First-principles data

Compound & Space group & Case & Functional & Remark & Result & experimental value \\
\hline
KNaCoF$_{4}$ & #42 & - & DFT (PBE) & - & volume 14.9 Å³/atom & - \\
Sc$_{2}$Ge$_{2}$Se$_{2}$S$_{3}$ & #156 & - & PBEsol0 & - & calculated smallest direct gap 1.954 eV & - \\
VO$_{2}$(R) & - & biaxial ε$_{∥}$ = +2.4%, (001) plane & DFT (PBEsol) & - & calculated band gap 0.00 eV & unstrained VO2 (monoclinic, P21/c): band gap = 0.7 eV (low-temperature semiconducting phase) \\
LaFe$_{2}$P$_{2}$ & #139 & at 2.5 gigapascals & DFT (PBE) & - & density of states within about 0.2 eV of the Fermi level 0.687 states/eV per atom & - \\
NaBaHfBiO$_{6}$ & #216 & - & SevenNet-0 (machine-learned potential) & - & formation energy -2.26 eV/atom & - \\
CdF$_{2}$ & - & sheet, +3.2% uniaxial strain along the shortest lattice vector & DFT (r2SCAN) & - & mean electron effective mass 0.54 m_e & - \\
cubic perovskite KTaO$_{3}$ & - & biaxially strained by -3.6% in the (001) plane, cell otherwise fixed & DFT (PBEsol) & without LO-TO splitting & highest zone-center phonon frequency 695 cm-1 & unstrained KTaO3 (Pm-3m): highest zone-centre phonon = 546 cm⁻¹ (single crystal, 300 K, hyper-Raman scattering) \\
LuFe$_{4}$P$_{12}$ & #204 & - & DFT (LDA) & - & density 5.700 g/cm³; mean distance to the nearest neighbour 2.239 Å; lattice constant a 7.655 Å; mean distance from the Lu site to its 12 nearest neighbours 2.921 Å & a = 7.777 Å (filled skutterudite) \\
SnSi$_{3}$ & #11 & - & DFT (r2SCAN) & - & density of states within about 0.4 eV of the Fermi level 0.093 states/eV per atom & - \\
Mg$_{2}$C$_{2}$O$_{3}$Se$_{3}$ & #5 & - & DFT (PBE) & - & bulk modulus 30 GPa & - \\
ZnSc2TiO6 & R3 & - & RPBE & - & hole mass (harmonic mean over directions) 1.605 m_e & - \\
Sr3Ti4Cr2O15 & C2 & - & PBE+U & - & calculated gap between filled and empty bands at the mesh's k-points, which can be wider than the band gap (0 if under 0.1 eV) 0.81 eV & - \\
hexagonal La2O2S & P-3m1 & +2.4% biaxial strain in the (10-10) plane, other dimensions held & DFT (PBEsol) & - & calculated band gap 2.80 eV & - \\
CdZnMn$_{4}$O$_{8}$ & #22 & - & LDA+U & - & net magnetic moment 0.00 μB/atom & - \\
ScInAlN$_{3}$ & #8 & - & DFT (PBEsol) & doubtful & hole mass (harmonic mean over directions) 1.234 m_e & - \\
Rh$_{5}$PtB$_{6}$ & #155 & biaxial ε$_{∥}$ = -0.5%, (0001) plane & DFT (PBEsol) & - & volume 10.1 Å³/atom & - \\
HfSiO$_{4}$ & #65 & - & PBE0 & - & calculated band gap 4.25 eV & HfSiO4 (amorphous): band gap = 6.0 eV \\
GeSi3O8 & C2 & -1.6% uniaxial strain along [010] & DFT (PBE) & - & calculated band gap 4.92 eV & - \\
zinc blende GeC & - & ε_[111] = +3.6%, uniaxial & GFN1-xTB (tight binding) & - & energy relative to the unstrained cell 14.84 meV/atom; uniaxial stress, positive in tension 10.42 GPa & - \\
zinc-blende GaN & F-43m & +1.2% biaxial strain in the (110) plane & GFN1-xTB (tight binding) & without LO-TO splitting & highest zone-center phonon frequency 405 cm-1 & unstrained GaN (F-43m): highest zone-centre phonon = 552 cm⁻¹ \\
V3Pb & P63/mmc & -0.5% biaxial strain in the (0001) plane & PET-OMat-S (machine-learned potential) & - & energy relative to the unstrained cell 0.489 meV/atom; mean in-plane stress, positive in tension -0.961 GPa & - \\
Sn$_{2}$CGe & #115 & - & DFT (r2SCAN) & - & volume 21.9 Å³/atom & - \\
Mo4Te3 & R-3m & -0.8% biaxial strain in the (0001) plane & DFT (PBE) & - & volume 19.8 Å³/atom & - \\
RbCdSb & #129 & - & vdW-DF-cx & - & elastic constant C44 9.40 GPa; Poisson's ratio (Hill average) 0.274; longitudinal speed of sound in a polycrystal 2.859 km/s; transverse speed of sound in a polycrystal 1.595 km/s; elastic Debye temperature 163.7 K & - \\
GaBAsSb & #156 & - & SevenNet-l3i5 (machine-learned potential) & without LO-TO splitting & highest zone-center phonon frequency 661 cm-1 & - \\
ZrPtSi$_{4}$ & #38 & - & DFT (PBEsol) & - & longest distance from Zr to its first shell of neighbours 2.822 Å & - \\
WSTe & #164 & biaxial ε$_{∥}$ = -2.25%, (0001) plane & PBE0 & - & calculated band gap 1.36 eV & - \\
BiSeCl & Pnma & - & DFT (PBE) & - & static dielectric constant 21.3 & - \\
fluorite-type CoSi$_{2}$ & - & - & DFT (r2SCAN) & - & bulk modulus 197 GPa & CoSi2 (Fm-3m): bulk modulus = 158 GPa (298 K, 660 Å film on Si(100), from fitted C11 and C12, Brillouin scattering) \\
NbMo & Cmmm & at 8 GPa & DFT (PBEsol) & - & volume 15.8 Å³/atom & - \\
InBSb$_{2}$ & #156 & - & PET-OMat-S (machine-learned potential) & - & elastic constant C44 18.74 GPa & - \\
NiCuAl2 & P4/mmm & +3.6% biaxial strain in the (001) plane, other dimensions held & DFT (PBEsol) & - & density of states within about 0.2 eV of the Fermi level 0.263 states/eV per atom; mean Fermi velocity 8.590 10⁵ m/s; energy relative to the unstrained cell 27.35 meV/atom & - \\